## MgGeN2 in P3m1, at 4 GPa
PBEsol results
lattice constant a: 3.180 Å
c-axis lattice parameter: 5.321 Å
density ρ: 4.452 g/cm3
average nearest-neighbour interatomic distance: 1.863 Å
longest N–X distance (X = first-shell neighbor): 2.117 Å
volumetric strain: -2.664 %
observed: MgGeN2 (Pna21) at ambient pressure: density 4.41 g/cm³ (X-ray density, X-ray powder diffraction)

## monoclinic Cr3Se4 in C2/m, [010] axis strained uniaxially by -2%
PBE results
lattice constant a: 13.39 Å
lattice parameter b: 3.600 Å
c-axis lattice parameter: 6.468 Å
density ρ: 5.647 g/cm3
average nearest-neighbour interatomic distance: 2.539 Å
smallest first-neighbour distance of selenium: 2.494 Å
observed: Cr3Se4 (C2/m): b = 3.607 Å (diffraction, on the paper's own axes); unstrained Cr3Se4 (monoclinic, NiAs-related, C2/m): density 5.818 g/cm³ (X-ray density, X-ray diffraction)

## TiHfCN in P4/mmm
PBE results
lattice constant a: 3.135 Å
c-axis lattice parameter: 4.500 Å
density ρ: 9.475 g/cm3
average nearest-neighbour interatomic distance: 2.217 Å

## Sc6InN7 in Immm, P = 3 GPa
LDA results
lattice constant a: 3.149 Å
lattice parameter b: 4.443 Å
c-axis lattice parameter: 21.96 Å
density ρ: 5.217 g/cm3
average nearest-neighbour interatomic distance: 2.196 Å
smallest first-neighbour distance of nitrogen: 2.169 Å

## monoclinic InSe in C2/m, P = 1 GPa
PBE+D3(BJ) results
lattice constant a: 11.92 Å
lattice parameter b: 4.128 Å
c-axis lattice parameter: 4.354 Å
density ρ: 6.436 g/cm3
average nearest-neighbour interatomic distance: 2.676 Å
smallest first-neighbour distance of selenium: 2.676 Å
observed: InSe (phase not stated) at ambient pressure: density 5560 kg/m³

## TiCoSi in P-62m, [1-100] axis strained uniaxially by +2%
PBEsol results
lattice constant a: 6.041 Å
c-axis lattice parameter: 3.651 Å
density ρ: 5.893 g/cm3
average nearest-neighbour interatomic distance: 2.392 Å
smallest first-neighbour distance of silicon: 2.309 Å
longest Si–X distance (X = first-shell neighbor): 2.599 Å

## ordered W0.5Mo0.5Se2, nanosheet, uniaxial strain of +1.6% parallel to the shortest primitive vector
PBEsol results
lattice constant a: 3.324 Å
lattice parameter b: 5.648 Å
average nearest-neighbour interatomic distance: 2.517 Å
thickness between the outermost atoms: 3.324 Å
smallest first-neighbour distance of tungsten: 2.515 Å
longest W–X distance (X = first-shell neighbor): 2.531 Å

## GeSiCSn in Pmm2, at 4 GPa
r²SCAN results
lattice constant a: 3.214 Å
lattice parameter b: 3.915 Å
c-axis lattice parameter: 5.498 Å
density ρ: 5.554 g/cm3
average nearest-neighbour interatomic distance: 2.094 Å
smallest first-neighbour distance of carbon: 1.889 Å

## 1T-HfS2 in P-3m1, -2% uniaxial strain along [1-100]
PBE+D3(BJ) results
lattice constant a: 3.556 Å
c-axis lattice parameter: 5.783 Å
density ρ: 6.287 g/cm3
average nearest-neighbour interatomic distance: 2.524 Å
smallest first-neighbour distance of hafnium: 2.524 Å
longest Hf–X distance (X = first-shell neighbor): 2.540 Å
observed: unstrained HfS2 (P-3m1): density 6.03 g/cm³; unstrained HfS2 (hexagonal, P-3m1): a = 3.64, c = 5.84 Å

## δ′-NbN, [0001] axis strained uniaxially by -1%
PBE results
lattice constant a: 2.988 Å
c-axis lattice parameter: 5.508 Å
density ρ: 8.334 g/cm3
average nearest-neighbour interatomic distance: 2.208 Å
smallest first-neighbour distance of nitrogen: 2.208 Å
longest N–X distance (X = first-shell neighbor): 2.208 Å
observed: unstrained NbN (phase not stated): density 8.4 g/cm³ (298 K); unstrained NbN (δ', hexagonal, P63/mmc): a = 2.965, c = 5.535 Å

## CoRhAsBi in P3m1
PBE results
lattice constant a: 3.828 Å
c-axis lattice parameter: 5.591 Å
density ρ: 10.43 g/cm3
average nearest-neighbour interatomic distance: 2.534 Å

## In6PAs3Sb2 in P3m1
PBE results
lattice constant a: 4.064 Å
c-axis lattice parameter: 21.06 Å
density ρ: 6.551 g/cm3
average nearest-neighbour interatomic distance: 2.862 Å